Simulation summary

When SrAgAs [I41md] is calculated with HSE06, the volume is 26 Å^3/atom. Experiment gives SrAgAs (P63/mmc) a volume of 24.55 Å³/atom (diffraction).

We ran GGA-PBEsol on orthorhombic TaTi<sub>3</sub>C<sub>2</sub>Si<sub>2</sub> [Pmm2] (under 3 GPa pressure) and found that its calculated electronic band gap is 0.0 eV.

We ran MACE-MPA-0 (machine-learned potential) on orthorhombic TaNbB<sub>3</sub> [Amm2] (under uniaxial strain of +0.5% in the [010] direction) and found that its volume is 10 Å^3/atom.

When BaFeO6ScSr [F-43m] (on the lattice of BaSrLaFeO6) is calculated with GGA-PBEsol, the magnetic moment per atom is 0.3 Bohr magnetons per atom.

When rhombohedral Au<sub>2</sub>AlGaO<sub>4</sub> [R-3m] is calculated with GAM, the C<sub>13</sub> is 71.88 GPa, the C<sub>33</sub> is 357.2 GPa, the C<sub>44</sub> is 32.95 GPa, the Poisson's ratio (Hill) is 0.313, the polycrystalline longitudinal elastic wave velocity v<sub>l</sub> is 4.851 km s⁻¹ and the polycrystalline transverse sound velocity is 2.531 km s⁻¹.

We ran r²SCAN+D3(BJ) on C6H12CuN2O8 [P-1] and found that its heat of formation is -0.6 eV atom⁻¹.

When tetragonal Sc<sub>2</sub>SnTe [I-42d] is calculated with GGA-PBEsol (remark: doubtful: the gap is so narrow that the bands may be inverted), the directionally averaged hole effective mass (harmonic mean) is 0.596 mₑ.

We ran HISS on NbB [Pnma] and found that its calculated electronic band gap is 0.0 eV. In the lab, NbB (B_f, Cmcm) shows a band gap of 0 eV (a metal, no gap).

We ran GGA-PBEsol on tetragonal Mn<sub>5</sub>Fe<sub>2</sub>Pd<sub>7</sub> [P4/mmm] (at the lattice parameters of Mn<sub>5</sub>Fe<sub>2</sub>Ni<sub>7</sub>) and found that its mean nearest-neighbour distance is 2.466 Å and its average first-shell bond length around the Pd site is 2.623 Å.

When tetragonal Sc<sub>2</sub>ZrIn [P4/mmm] is calculated with HSE06, the heat of formation is -0.3 eV atom⁻¹.

We ran BEEF-vdW on MgPb4SSe4 [I4/m] and found that its conduction-band effective mass is 0.23 mₑ.

When rhombohedral ZnSc<sub>2</sub>O [R-3m] is calculated with HSE12, the calculated electronic band gap is 0.0 eV.

When orthorhombic NaHg [Pmma] (4 GPa, relaxed from Cmcm) is calculated with r²SCAN, the volume is 22 Å^3/atom. When NaHg (Cmcm) at ambient pressure is measured, the volume is 25.26 Å³/atom (diffraction).

When monoclinic LiNiO<sub>2</sub> [C2/c] is calculated with PBEsol+DMFT, the maximum long-time d-shell magnetic moment in the paramagnetic phase is 0.999 μ_B and the largest equal-time local magnetic moment of any d shell is 1.353 μ_B.

We ran r²SCAN on C7H10Se5 [P1] (remark: doubtful) and found that its conduction-band effective mass is 3.82 mₑ.

We ran r²SCAN on monoclinic Na<sub>2</sub>CN<sub>2</sub> [C2/m] and found that its calculated minimum direct energy gap is 4.043 eV.